{"formula": "GaInAsSb", "sg": "P3m1, #156", "case": "(11-20) biaxial strain, ε = -0.75%", "xc": "DFT-PBEsol", "cell volume per atom [Å³/atom]": 28.1}
{"formula": "Zn2ScSn", "sg": "P4/mmm, #123", "xc": "SOGGA", "cell volume per atom [Å³/atom]": 17.6}
{"formula": "TaMo2Cu6Al3", "sg": "Cmmm", "xc": "EAM (force field)", "remark": "doubtful: it relaxed to a cell whose proportions differ from the given one's by over 8%", "cell volume per atom [Å³/atom]": 14.3}
{"formula": "NbWTiC3", "sg": "P3m1, #156", "xc": "r2SCAN+rVV10", "cell volume per atom [Å³/atom]": 13.3}
{"formula": "BeHg5Se4Te2", "sg": "P3m1, #156", "xc": "DFT (LDA)", "cell volume per atom [Å³/atom]": 28.1}
{"formula": "Co4Sb3AsS4", "sg": "P1, #1", "xc": "DFT (LDA)", "cell volume per atom [Å³/atom]": 15.3}
{"formula": "Pb2SeTe", "sg": "P4/nmm, #129", "xc": "PET-OMat-S (machine-learned potential)", "cell volume per atom [Å³/atom]": 32.8}
{"formula": "Ga5AlP2As4", "sg": "R3, #146", "case": "+1.2% axial strain in the [1-100] direction", "xc": "DFT-HSE06", "cell volume per atom [Å³/atom]": 22.2}
{"formula": "Cd2ZnSeTe2", "sg": "P3m1", "xc": "Stillinger-Weber (force field)", "cell volume per atom [Å³/atom]": 30.0}
{"formula": "LaCu2Ga3", "sg": "P6/mmm, #191", "case": "(10-10) biaxial strain, ε = +0.8%", "xc": "AM05", "cell volume per atom [Å³/atom]": 17.0}
{"formula": "Zr2Se", "sg": "P63/mmc, #194", "xc": "HISS", "cell volume per atom [Å³/atom]": 21.5, "measured": "Zr2Se (Pnnm): volume = 19.91 Å³/atom (diffraction)"}
{"formula": "BeCdGe2Bi4", "sg": "I-4, #82", "xc": "SevenNet-0 (machine-learned potential)", "cell volume per atom [Å³/atom]": 32.8}